ε-iron monosilicide (001) surface, 8.9 Å film by MACE-MPA-0 (machine-learned potential) → surface energy 2.1 J/m²
In4GaAs2Sb3 (R3m), (11-20) surface, 6.8 Å film by PET-OMat-S (machine-learned potential) → surface energy 0.4 J/m²
ordered W₀.₅Mo₀.₅Si₂ (Cmmm) by RPBE (remark: doubtful) → density of states within about 0.2 eV of the Fermi level 0.084 states/eV per atom
InGaAl₂O₆ (Cm) by GGA-PBEsol → mean electron mass 0.28 electron masses
Sc2In2AlGaN6 (Cm) by LDA (remark: doubtful: it includes the strain energy of another functional's geometry) → energy of mixing from ScInAlN3 and ScInGaN3 in the Cm structure 1.217 meV/atom
WMo₃Se₄Te₄ (P3m1), neutral antisite W on the Mo sublattice (W(Mo)) (site 3 of 3), 36-atom cell by rVV10 → calculated widest gap near the Fermi level 0.391 eV, calculated gap between filled and empty levels 0.391 eV
Cu₂TlTe₂ (I4/mmm), neutral Cu monovacancy (V(Cu)), 25-atom cell by r²SCAN → mean outward shift of the defect site's first shell of neighbours -0.030 Å, largest shift of a host atom 0.113 Å
ordered W₀.₅Mo₀.₅S₂ (C2/m), 2D sheet, 2 layers by r2SCAN+rVV10 → ionization potential 5.6 eV
ordered Ta₀.₅Nb₀.₅N (P6̄m2), neutral interstitial H (Hᵢ), 36-atom cell, from the pure elements by GGA-PBEsol → defect formation energy 1.0 eV
manganese sulfide (Fm3̄m) by LDA (remark: not the ground state) → volume 14 Å³ per atom [measured: volume = 17.82 Å³/atom (diffraction)]
RuCoPtNi (110) surface (P4mm), 3.7 Å film by r²SCAN (remark: doubtful) → work function 5.0 eV
Al3GaP4 (Cm), neutral Al vacancy (site 1 of 3), 32-atom cell by GGA-PBEsol (remark: doubtful: the moment doesn't fit the electron count, so bands are partly filled on this k-mesh) → net spin moment of the cell 1.152 μB, largest spin moment on one atom 0.198 μB
CsNiCl3 (P63/mmc) by r²SCAN → lattice constant a 7.222 Å, lattice constant c 5.931 Å [measured: a = 7.17, c = 5.94 Å (BaNiO3 type)]
NbSTe (R3m) by vdW-DF-C09 → energy of formation -0.9 eV per atom
TlBiSeTe (112̄0) surface (R3m), 6.5 Å film by LDA → ionization potential 4.6 eV
NaCl-type hafnium carbide (001) surface, 16.1 Å film by GGA-PBEsol → mean distance to the nearest neighbour 2.271 Å, distance between the film's outermost nuclei 13.88 Å, shortest distance between two atoms 2.211 Å